Task: estimate the r2SCAN result for KSn2Br5 (I4/mcm).
Answer: atomic volume 32 Å^3/atom

Q: What does GFN1-xTB (tight binding) give for fcc Ir (Fm-3m) (at 20 GPa)?
A: The atomic volume is 14 Å^3/atom.
In experiments on Ir (Fm-3m) at ambient pressure, the volume is 14.15 Å³/atom (diffraction).

Q: What does PET-MAD-S 1.6+D3(BJ) (machine-learned potential) give for ordered GaP0.4As0.6 (Cm) (+3% uniaxial strain along [100])?
A: The atomic volume is 22 Å^3/atom.

Task: estimate the PBE result for TiNb3C2N2 (P3m1).
Answer: atomic volume 11 Å^3/atom

Q: What does PET-MAD-S 1.6+D3(BJ) (machine-learned potential) give for ordered InP0.8As0.2 (R3m)?
A: The atomic volume is 26 Å^3/atom.

Q: What does r2SCAN+rVV10 give for CaMgSi2O6 diopside?
A: The atomic volume is 11 Å^3/atom.
As measured, it has a volume of 10.93 Å³/atom (10 K, diffraction).

Q: What does PBEsol give for Cs2TiWCl6 (P-3m1)?
A: The atomic volume is 26 Å^3/atom.

Q: What does rev-vdW-DF2 give for h-BN (P6_3/mmc) (-1% biaxial strain in the (0001) plane)?
A: The atomic volume is 9 Å^3/atom.
In experiments on unstrained BN (P63/mmc), the volume is 9.04 Å³/atom (diffraction).

Task: estimate the PBEsol result for HfPdCo2Si4 (Pm) (at 8 GPa).
Answer: atomic volume 13 Å^3/atom

Task: estimate the PBE+D3(BJ) result for CdI2-type TiTe2.
Answer: atomic volume 25 Å^3/atom
Measurements on TiTe2 (P-3m1) find a volume of 26.76 Å³/atom (diffraction).

Q: What does PBEsol give for MgGaAlO4 (Imma) (-1.5% biaxial strain in the (001) plane)?
A: The atomic volume is 10 Å^3/atom.

Task: estimate the r2SCAN result for B20 CoGe (P213).
Answer: atomic volume 12 Å^3/atom

Task: estimate the PBE result for ordered Ti0.5Zr0.5O2 (R-3m).
Answer: atomic volume 10 Å^3/atom

Q: What does PBEsol give for RbYCdN2 (Pm)?
A: The atomic volume is 24 Å^3/atom.

Q: What does SevenNet-l3i5 (machine-learned potential) give for Ga2PBi (R3m)?
A: The atomic volume is 26 Å^3/atom.

Task: estimate the SevenNet-0 (machine-learned potential) result for B1 InN.
Answer: atomic volume 13 Å^3/atom
Experiment gives InN (P63mc) a volume of 15.39 Å³/atom (diffraction).

Q: What does PET-MAD-S 1.6 (machine-learned potential) give for TiNbN2 (C2/m) (+1.5% uniaxial strain along [010])?
A: The atomic volume is 10 Å^3/atom.

Q: What does PBEsol give for Sc2GaYN4 (Imm2)?
A: The atomic volume is 12 Å^3/atom.

Q: What does PBEsol give for MnMg2S3 (I-4m2)?
A: The atomic volume is 22 Å^3/atom.

Q: What does rigid-ion Morse (force field) give for Mg2ZnO3 (C2/m) (-1% biaxial strain in the (010) plane)?
A: The atomic volume is 9 Å^3/atom.

Task: estimate the PBE+D3(BJ) result for CoP4 (Immm).
Answer: atomic volume 14 Å^3/atom

Task: estimate the PBEsol result for ordered InGa0.5Al0.5O3 (Cm) (-1% uniaxial strain along [010]).
Answer: atomic volume 12 Å^3/atom

Q: What does PBEsol give for In3Ga (Cmmm) (at 1 GPa)?
A: The atomic volume is 23 Å^3/atom.

Q: What does PBEsol give for hcp Ag (P63/mmc)?
A: The atomic volume is 17 Å^3/atom.
Experimentally, it has a volume of 17.81 Å³/atom (diffraction).